Computed values

Compound & Symmetry & Functional & Volume [Å³/atom] & experiment \\
\hline
CaCd$_2$Sb$_2$ & P-3m1 & PET-MAD-S 1.6 (machine-learned potential) & 29 & volume 28.44 Å³/atom (diffraction) \\